{"compound": "tetragonal RaNbO2N (201) surface", "space_group": "P4/mmm", "method": "HSE06, as a correction to r2SCAN+rVV10", "remark": "about 0.8 eV more on a face of like energy", "HSE06 ionization potential [eV]": 4.48, "EA (HSE06, most stable surface) [eV]": 3.46}
{"compound": "chalcopyrite AgGaSe2 (110) surface", "system": "atoms: as cut, against: water", "method": "HSE06, as a correction to r2SCAN+rVV10", "HSE06 ionization potential [eV]": 5.61, "E_vac − E_C (HSE06) [eV]": 4.18}
{"compound": "tetragonal AgZnGaSe3 (110) surface", "space_group": "I-42d", "method": "HSE06, as a correction to r2SCAN+rVV10", "HSE06 ionization potential [eV]": 6.05, "EA (HSE06, most stable surface) [eV]": 4.39}
{"compound": "rhombohedral MgHfO3 (11-20) surface", "space_group": "R-3", "method": "HSE06, as a correction to r2SCAN+rVV10", "HSE06 ionization potential [eV]": 8.61, "E_vac − E_C (HSE06) [eV]": 1.85}
{"compound": "tetragonal Sr2NiMoO6 (001) surface", "space_group": "I4/m", "method": "HSE06, as a correction to r2SCAN+U+rVV10", "remark": "from the mean of two faces 1.9 eV apart", "HSE06 ionization potential [eV]": 5.96, "E_vac − E_C (HSE06) [eV]": 2.55}
{"compound": "monoclinic Ca2GdRuO6 (111) surface", "space_group": "C2/m", "method": "HSE06, as a correction to r2SCAN+rVV10", "remark": "about 1.1 eV less on a face of like energy", "HSE06 ionization potential [eV]": 6.10, "E_vac − E_C (HSE06) [eV]": 3.72}
{"compound": "PbMgCdO4", "space_group": "P4122", "system": "(001) surface", "method": "HSE06, as a correction to r2SCAN+rVV10", "HSE06 ionization potential [eV]": 6.84, "EA (HSE06, most stable surface) [eV]": 4.72}
{"compound": "tetragonal LiZn2AlSe4 (110) surface", "space_group": "I-42m", "method": "HSE06, as a correction to r2SCAN+rVV10", "remark": "from the mean of two faces 0.6 eV apart; about 0.6 eV less on a face of like energy", "HSE06 ionization potential [eV]": 6.60, "E_vac − E_C (HSE06) [eV]": 3.44}
{"compound": "rock-salt PbPo (100) surface", "system": "against: InP", "method": "HSE06, as a correction to r2SCAN+rVV10", "HSE06 ionization potential [eV]": 4.83, "E_vac − E_C (HSE06) [eV]": 4.16}
{"compound": "monoclinic Cs2NaVO4 (100) surface", "space_group": "P21/m", "method": "HSE06, as a correction to r2SCAN+rVV10", "HSE06 ionization potential [eV]": 5.60, "E_vac − E_C (HSE06) [eV]": 0.02}
{"compound": "Cs2NiAs2", "space_group": "Cmcm", "system": "(010) surface", "method": "HSE06, as a correction to r2SCAN+rVV10", "HSE06 ionization potential [eV]": 2.06, "EA (HSE06, most stable surface) [eV]": 0.54}
{"compound": "Ca2VO3", "space_group": "P-3m1", "system": "(10-12) surface", "method": "HSE06, as a correction to r2SCAN+rVV10", "HSE06 ionization potential [eV]": 2.30, "E_vac − E_C (HSE06) [eV]": -0.73}
{"compound": "Mo2Te3Se", "space_group": "P3m1", "system": "(0001) surface, against: water", "method": "HSE06, as a correction to r2SCAN+rVV10", "remark": "edges about 0.4 eV higher on a face of like energy", "HSE06 ionization potential [eV]": 5.21, "E_vac − E_C (HSE06) [eV]": 4.22}
{"compound": "CrVO4-type InPO4 (112) surface", "method": "HSE06, as a correction to r2SCAN+rVV10", "HSE06 ionization potential [eV]": 9.21, "EA (HSE06, most stable surface) [eV]": 4.67}
{"compound": "tetragonal Cu2BeSnTe4 (100) surface", "space_group": "I-4", "method": "HSE06, as a correction to r2SCAN+rVV10", "remark": "a learned potential puts a cut that couldn't be used 0.11 J/m² lower", "HSE06 ionization potential [eV]": 5.34, "EA (HSE06, most stable surface) [eV]": 4.58}
{"compound": "tetragonal ordered Hg0.5Cd0.5Se (110) surface", "space_group": "I-42d", "method": "HSE06, as a correction to r2SCAN+rVV10", "HSE06 ionization potential [eV]": 5.99, "E_vac − E_C (HSE06) [eV]": 5.32}
{"compound": "rhombohedral PbHgO2 (0001) surface", "space_group": "R-3m", "system": "against: Si", "method": "HSE06, as a correction to r2SCAN+rVV10", "remark": "a learned potential puts a cut that couldn't be used 0.32 J/m² lower; the crystal distorts in a learned potential", "HSE06 ionization potential [eV]": 4.56, "E_vac − E_C (HSE06) [eV]": 2.54}
{"compound": "orthorhombic Sr2CuF6 (100) surface", "space_group": "Cmce", "method": "HSE06, as a correction to r2SCAN+rVV10", "HSE06 ionization potential [eV]": 9.45, "EA (HSE06, most stable surface) [eV]": 3.90}
{"compound": "PbBrF", "space_group": "P4/nmm", "system": "(001) surface", "method": "HSE06, as a correction to r2SCAN+rVV10", "HSE06 ionization potential [eV]": 7.57, "EA (HSE06, most stable surface) [eV]": 4.03}
{"compound": "Fe2TiSi", "space_group": "Fm-3m", "system": "(110) surface", "method": "HSE06, as a correction to r2SCAN+rVV10", "HSE06 ionization potential [eV]": 4.67, "E_vac − E_C (HSE06) [eV]": 2.74}
{"compound": "wurtzite GaN", "space_group": "P63mc", "system": "(10-10) surface", "method": "HSE06, as a correction to r2SCAN+rVV10", "HSE06 ionization potential [eV]": 6.42, "EA (HSE06, most stable surface) [eV]": 3.05, "expt.": "electron affinity = 4.06 eV ((10-10) face, scanning tunnelling spectroscopy in vacuum); GaN (P63mc): ionisation energy = 7.5 eV (p-type; sum of electron affinity and band gap)"}
{"compound": "monoclinic Cu2ZnSiTeS3 (110) surface", "space_group": "Cm", "method": "HSE06, as a correction to r2SCAN+rVV10", "remark": "from the mean of two faces 1.0 eV apart", "HSE06 ionization potential [eV]": 5.35, "EA (HSE06, most stable surface) [eV]": 3.37}
{"compound": "tetragonal Pb3SnTe4 (110) surface", "space_group": "P4/mmm", "method": "HSE06, as a correction to r2SCAN+rVV10", "remark": "about 1.0 eV more on a face of like energy", "HSE06 ionization potential [eV]": 4.26, "EA (HSE06, most stable surface) [eV]": 3.62}
{"compound": "BeTe", "space_group": "F-43m", "system": "(110) surface", "method": "HSE06, as a correction to r2SCAN+rVV10", "HSE06 ionization potential [eV]": 5.56, "E_vac − E_C (HSE06) [eV]": 3.03}